| Crystal | Space group | System | Method | Remark | Result | observed |
|---|---|---|---|---|---|---|
| rocksalt scandium arsenide | - | - | r2SCAN | - | average volume per atom 20.6 Å^3/atom | volume = 20.39 Å³/atom (diffraction) |
| Al2InN3 | P-3m1 | (0001)-plane biaxial strain: -2% | HSE06@PBE | - | theoretical E_gap 3.70 eV | - |
| α-nickel(II) sulfide | P63/mmc | (11-20)-plane biaxial strain: -1.2% | PBEsol | doubtful | average v_F 3.542 10⁵ m/s | - |
| lead metasilicate (PbSiO3) | Pm-3m | +1.6% (111) biaxial strain, out-of-plane dimension fixed | WC | - | hole effective mass (harmonic mean over directions) 0.505 mₑ | - |
| CsRbHfF6 | P3m1 | - | PET-MAD-S 1.6 (machine-learned potential) | - | average volume per atom 18.3 Å^3/atom | - |
| IrPtAgAl | P4mm | - | PBE | - | single-crystal elastic constant C13 145.1 GPa; single-crystal elastic constant C33 171.4 GPa; single-crystal elastic constant C44 65.39 GPa; Drude plasma energy ħω_p averaged over directions 5.585 eV; ħω_p,ab 6.095 eV; c-axis unscreened plasma energy 4.390 eV | - |
| Pd2GeSi | P21/m | - | PBEsol | - | mass density 8.544 g/cm³; average distance from each atom to its closest neighbor 2.451 Å; cell length a 5.640 Å; b-axis lattice constant 3.500 Å; unit-cell parameter c 6.174 Å; conventional unit-cell parameter β 90.03 degrees | - |
| La2ScAlO6 | I4/m | +2% uniaxial strain along [100] | PBEsol | - | average volume per atom 12.0 Å^3/atom | - |
| NiBe3 | Pm-3m | - | PBE | - | mean density of states in a window of roughly ±0.2 eV centred on E_F 0.317 states/eV per atom; average v_F 8.252 10⁵ m/s | - |
| rhombohedral barium titanate | - | - | RPBE | - | lowest Γ-point phonon frequency excluding acoustic modes (imaginary reported as negative) 136.6 cm^-1; ε_∞ (isotropic average) 5.166; mean long-wavelength refractive index 2.273; double refraction (n_e − n_o) -0.178 | BaTiO3 (P4mm): electronic permittivity = 5.76 (approximate, square of visible refractive index 2.4), refractive index = 2.4 (average index), size of the birefringence = 0.064 (single crystal, at 600 nm) |
| TiVO4 | P-421m | (100)-plane biaxial strain: +3% | MACE-MPA-0 (machine-learned potential) | - | strain energy per atom 16.85 meV atom⁻¹; ⟨σ_∥⟩ (tension positive) 8.650 GPa | - |
| CuFeC2O6 | R-3 | -2.25% biaxial strain in the (0001) plane | r2SCAN | - | total magnetic moment per atom 0.10 μB/atom | - |
| zinc-blende ZnSe | F-43m | +1% biaxial strain in the (111) plane | SevenNet-0 (machine-learned potential) | - | strain energy per atom 1.616 meV atom⁻¹; ⟨σ_∥⟩ (tension positive) 1.082 GPa | - |
| Hf3V5N8 | Pmm2 | - | PET-OMat-S (machine-learned potential) | - | lowest Γ-point phonon frequency excluding acoustic modes (imaginary reported as negative) 89.69 cm^-1 | - |
| WMoAl10 | P312 | (10-10)-plane biaxial strain: -2% | SevenNet-l3i5 (machine-learned potential) | - | average volume per atom 15.3 Å^3/atom | - |
| SiGe | Pmma | +2.4% (100) biaxial strain, out-of-plane dimension fixed | WC | without LO-TO splitting | maximum zone-center phonon frequency (no LO-TO splitting) 462 cm^-1 | Si0.5Ge0.5 (diamond-type random alloy, Fd-3m): highest zone-centre phonon = 490 cm⁻¹ (film, 300 K, Raman scattering) |
| CaGa2As2 | P21/c | - | PBEsol | - | average distance from the Ca site to its 8 nearest neighbors 3.135 Å | - |
| MgCdZn2Se4 | Pm | (001)-plane biaxial strain: +1.6% | PBE | - | longest Zn–neighbour distance in the first coordination sphere 2.558 Å; perpendicular strain ε_⊥ along the (001) normal -1.431 % | - |
| AlInGa4As6 | Cm | (001)-plane biaxial strain: +2.4% | PBE0@PBE | doubtful: a single step from semilocal orbitals may not be sound here | theoretical lowest direct bandgap 1.355 eV | - |
| Al3As2Sb | Imm2 | +2.4% strain applied along the [100] axis | PBEsol | - | cell length a 4.233 Å; b-axis lattice constant 12.39 Å; unit-cell parameter c 5.763 Å; mass density 3.875 g/cm³; average distance from each atom to its closest neighbor 2.495 Å; shortest Sb–X distance (X in the first shell) 2.642 Å | - |
| manganese dioxide (MnO2) | P42nm | - | PBE | - | theoretical E_gap 0.43 eV | MnO2 (β): band gap = 0.26 eV (thermal gap from intrinsic conduction, intrinsic conductivity vs temperature) |
| HfSiC2 | P63mc | +1.5% strain applied along the [11-20] axis | HSE06@PBE | - | theoretical E_gap 1.96 eV | - |
| In4Ga4P5As3 | P1 | - | r2SCAN | doubtful: it includes the strain energy of another functional's geometry | E_rel (reference: Cm ordering, 50% unlike pairs) -1.940 meV atom⁻¹ | - |
| Pb6S5Se | P-3m1 | - | HSE06@PBE | - | theoretical E_gap 0.62 eV | - |
| W6C5 | C2/m | +1.5% strain applied along the [100] axis | PBE | - | average volume per atom 11.2 Å^3/atom | - |
| GaAlN2 | R3m | (0001)-plane biaxial strain: +3% | PBE | - | perpendicular strain ε_⊥ along the (0001) normal -1.081 % | - |
| TiHf2S6 | - | two-dimensional (2D) nanosheet | HSE06 | - | theoretical lowest direct bandgap 1.382 eV | - |
| Li2AuP | P63/mmc | - | PBEsol | - | lowest Γ-point phonon frequency excluding acoustic modes (imaginary reported as negative) 28.67 cm^-1 | - |
| Ni3AgCuIn | P3m1 | - | PBE | - | mean density of states in a window of roughly ±0.2 eV centred on E_F 0.533 states/eV per atom | - |
| Na2NiF6 | Fm-3m | - | PBE | - | bulk modulus 29 GPa | - |
| CuPt-ordered InAlP2 | R3m | +0.75% strain applied along the [11-20] axis | HSE06@PBE | - | theoretical lowest direct bandgap 2.121 eV | In0.5Al0.5P (zincblende random alloy, F-43m): smallest direct gap = 2.6 eV (film, low-temperature optical absorption) |
| Al2TaRu3 | P4/mmm | - | PBE | - | mean density of states in a window of roughly ±0.2 eV centred on E_F 0.359 states/eV per atom; Drude plasma energy ħω_p averaged over directions 4.735 eV; ħω_p,ab 4.865 eV; c-axis unscreened plasma energy 4.462 eV; (ρλ)_avg over directions 14.29 10⁻¹⁶ Ω m²; ρλ perpendicular to the c-axis 14.55 10⁻¹⁶ Ω m² | - |